First-principles data

## lanarkite-type lead oxymolybdate, +2% uniaxial strain along [010]
PBE results
remark: doubtful
average electron effective mass: 1.10 m_e

## GeTeZr in P4/nmm, tetragonal, +1.2% uniaxial strain along [001]
PET-OMat-S+D3(BJ) (machine-learned potential) results
volume: 21.2 A^3/atom
observed: unstrained GeTeZr (P4/nmm): volume 21.42 Å³/atom (diffraction)